crystal & space group & case & observed & functional & result \\
\hline
ReIr & P-6m2 & - & - & r2SCAN meta-GGA & ρ 21.92 g/cc; decomposition energy (negative if stable) 107 meV atom⁻¹; atomization energy per atom 7.54 eV/atom; density of states at the Fermi energy 0.64 per eV per atom \\
galaxite (manganese aluminate) & - & - & - & HSE06 hybrid DFT & calculated band gap E$_g$ 4.59 eV \\
chalcopyrite CuGaS2 & I-42d & temperature: 300 & thermal conductivity 9.3 W/(m K) (295 K) & r²SCAN+rVV10 & phonon thermal conductivity κ$_{ph}$ in the direction where it is highest, from the Boltzmann equation with r2SCAN at 300 K 13.50 W/(m K); average lattice thermal conductivity κ$_L$ at 300 K without isotope scattering (Boltzmann transport equation, r2SCAN) 12.57 W/(m K); Γ$_{4ph}$/Γ$_{total}$ of heat-carrying phonons at 300 K (r2SCAN, BTE) 14.7 %; r2SCAN BTE mean free path Λ$_{50}$ at 50% thermal conductivity accumulation at 300 K 224.9 nm; κ$_{lat}$ along the a axis at 300 K from the phonon Boltzmann equation in r2SCAN 11.97 W/(m K); b-axis lattice thermal conductivity at 300 K from the Boltzmann transport equation with r2SCAN 11.97 W/(m K) \\
Ta$_2$Cr$_2$C$_3$ & C2/m & (1 0 1) facet & - & r2SCAN meta-GGA & WF 3.76 eV \\
Hf2Ga3 & Fdd2 & - & - & r2SCAN meta-GGA & net magnetization 0.00 Bohr magnetons per atom \\
ScSbSe$_3$ & R3m & - & - & r²SCAN+rVV10 & B$_0$ 38 GPa \\
cubic quadruple perovskite PbMn$_7$O$_{12}$ & - & - & - & r2SCAN meta-GGA & rigidity modulus 82 GPa; E 218 GPa \\
4H-silicon carbide & P6$_3$mc & - & SiC (R3m): volume 10.33 Å³/atom (diffraction) & r2SCAN meta-GGA & volume per atom 10.3 Å3/atom \\